Computed values

At the r2SCAN+D3(BJ) level, a sheet of TiSe2 (two layers, turned 180°, Se over a deeper Se) shows a calculated band gap of 0.00 eV.
According to r2SCAN+D3(BJ), tetragonal Al4SbAsBi2 (P-4m2) (superlattice with a 1 + 1 repeat) has a calculated band gap of 0.84 eV.
At the DFT-PBEsol level, rhombohedral PtAu4 (R-3m) shows a calculated band gap of 0.00 eV.
At the PBEsol+D3 level, a two-dimensional (2D) nanosheet of BiSbSe2Te (bilayer, 0° twist, Se atop Se) shows a calculated band gap of 0.65 eV.
At the PBE+D3(BJ) level, tetragonal RbLiSe (P4/nmm) shows a calculated band gap of 2.34 eV.
According to vdW-DF-C09, tetragonal LaNi2Ge2 (I4/mmm) has a calculated band gap of 0.00 eV. Experimentally, it has a band gap of 0 eV (a metal, no gap).
According to HSE03, trigonal AgAuYTlO4 (P3m1) (superlattice with a 1 + 1 repeat) has a calculated band gap of 0.00 eV.
According to DFT-PBEsol, Cu2ScGaO4 (P-6m2) (2 + 2 superlattice) has a calculated band gap of 0.94 eV.
According to PW91, rutile GeO2 (P42/mnm) has a calculated band gap of 1.24 eV. Experimentally, it has a band gap of 4.68 eV (rutile).
At the HSE06@PBE level, ZnGeAsP (I212121) (1 + 1 superlattice) shows a calculated band gap of 1.60 eV.
At the DFT-PBE level, monoclinic ordered SnS0.25Se0.75 (Pm) shows a calculated band gap of 0.64 eV. When SnS0.25Se0.75 (alloy, Pnma) is measured, the band gap is 0.94 eV (300 K).
At the PBE0 level, AlAs shows a calculated band gap of 2.96 eV. In experiments on it, the band gap is 2.16 eV (cubic, indirect).